Calculated properties

trigonal MgHgZnTe$_3$ (space group P3m1) by PBE+D3 => effective mass of electrons 0.05 m_e
Ni4Pt2Si3 (space group Amm2) by DFT (PBE) => density of states within about 0.4 eV of the Fermi energy 0.268 states/eV per atom
rhombohedral ScGaIn$_2$O$_6$ (space group R3) by MACE-MPA-0 (machine-learned potential) => polycrystalline transverse sound velocity 3.333 km/s, Debye characteristic temperature from elastic data 484.0 K
trigonal NiAs$_2$O$_6$ (space group P-31m), (11-20) slab, 9.7 Å thick by DFT (PBE) => surface formation energy 1.0 J/m^2
WVS2Se2 (space group P3m1), neutral W vacancy, 24-atom cell, from the pure elements by PBE+D3(BJ) => energy of formation 5.3 eV
Fe$_2$AlO$_4$ spinel (space group Fd-3m) by DFT (PBEsol) => cell length a 8.247 angstrom, density ρ 4.799 g cm⁻³, ⟨d$_{NN}$⟩ 1.866 angstrom, average nearest-neighbor distance around Al (CN = 4) 1.788 angstrom [expt.: a = 8.31 Å (powder XRD)]
trigonal PbZnSSe (space group P3m1), (11-20) slab, 7.9 Å thick by DFT (PBEsol) (remark: doubtful: it includes the strain energy of another functional's geometry) => surface formation energy 0.4 J/m^2
HInO2 (space group Pmn21), (100) surface, 10.0 Å film by r2SCAN+rVV10 => ionization potential 6.7 eV